DFT results

Compound  Symmetry  Case  lab value  Method  Remark  Result
HgSn3SbP  P21/m  interstitial B  -  r2SCAN+rVV10  -  binding energy of one added B atom -0.90 eV; volume that one added B atom takes up -0.5 Å³; change of the cell's net moment with one B atom added 0.00 μB
monoclinic zinc diarsenide  -  carriers: electrons, level: amset, length: 16, thickness: 5, oxide: 1, gates: 2, supply: 0.7, off: -8  -  DEVSIM, from AMSET on r2SCAN's bands  with a gap too narrow to bar tunnelling  on-current of the n-type transistor 1403 μA/μm
orthorhombic K$_2$AgNbS$_4$  Fddd  (013) facet  -  r2SCAN  -  surface energy 0.2 J/m²
rhombohedral Zr$_2$Ni$_3$Al$_5$  R3m  -  -  r2SCAN  -  bulk modulus 144 GPa
tetragonal V$_2$RhIr$_5$  P4/mmm  (110) facet  -  r2SCAN  -  work function 4.6 eV
Mg3ZnS4  Pmn21  -  -  r2SCANh  -  net moment 0.0 μB per atom
rhombohedral Y$_2$Ni$_{15}$Cu$_2$  R$\bar{3}$m  -  -  r2SCAN  -  root-mean-square Fermi velocity 2.01 10⁵ m/s; plasma frequency along a 3.13 eV; plasma frequency along b 3.13 eV; plasma frequency along c 3.08 eV
orthorhombic Sc$_2$TaC$_3$  Immm  (010) facet  -  r2SCAN  on (010), next to C  energy of H2's fragments side by side in r2SCAN -2.47 eV
orthorhombic MgPdAl  Imma  -  -  r2SCAN  -  volume 17 Å³ per atom
triclinic Ca$_5$Ge$_3$O$_{11}$  P$\bar{1}$  (01$\bar{1}$) facet  -  r2SCAN  -  ionization potential 5.9 eV
monoclinic AuBi$_2$  C2/c  -  -  r2SCAN  -  shear modulus 14 GPa; Young's modulus 38 GPa
orthorhombic AgInSeS  I2$_1$2$_1$2$_1$  -  -  r2SCAN  -  net moment 0.0 μB per atom
hexagonal GeP (germanium phosphide)  P6$_3$/mmc  -  GeP (C2/m): band gap 0.9 eV  HSE06  -  calculated band gap 0.9 eV
trigonal Sn$_2$Sb$_2$Se$_4$S  P$\bar{3}$m1  -  -  the study of doping limits (r2SCAN+rVV10, against HSE06's band edges)  -  n-type doping limit below the conduction-band bottom 0.312 eV; p-type doping limit above the valence-band top -0.05 eV
monoclinic LuScSiO$_5$  C2/c  -  -  r2SCAN  -  bulk modulus 134 GPa
hexagonal CeRhIn  P$\bar{6}$2m  -  -  r2SCAN  the magnetic order is undecided  net moment 0.3 μB per atom
tetragonal Ti$_2$MoHg  P4/mmm  -  -  r2SCAN  -  volume 17 Å³ per atom
tetragonal AgCuIn$_2$Te$_4$  I$\bar{4}$  -  -  the study of doping limits (r2SCAN, against HSE06's band edges)  -  n-type doping limit below the conduction-band bottom 0.12 eV; p-type doping limit above the valence-band top -0.15 eV
tetragonal Cr$_3$GaN  P$\bar{4}$m2  (100) facet  -  PET-MAD, on structures that it relaxed and DFT didn't  on the CrGa side of (100), next to Cr  barrier to splitting adsorbed H2 by a learned potential, which relaxed the structures 0.26 eV; transition-state energy for splitting H2 by a learned potential, which relaxed the structures -0.35 eV; energy of H2's fragments side by side by a learned potential, which relaxed the structures -0.35 eV
rhombohedral CoSc$_8$Al$_7$F$_{48}$  R$\bar{3}$  -  -  HSE06  -  calculated band gap 4.2 eV
AgHg2GaS4  Pmn21  (230) surface  -  r2SCAN+rVV10  perhaps lowered by a distortion  surface energy 0.4 J/m²
tetragonal BaCdAsF  P4/nmm  -  -  HSE06+D3  -  net moment 0.0 μB per atom
Ti2Ni-type Mg$_2$Pd  -  (111) facet  -  RPBE  -  adsorption energy of O by RPBE -1.33 eV
Lu17Al6RuO36  P1  -  -  r2SCAN  the magnetic order is undecided  net moment 0.1 μB per atom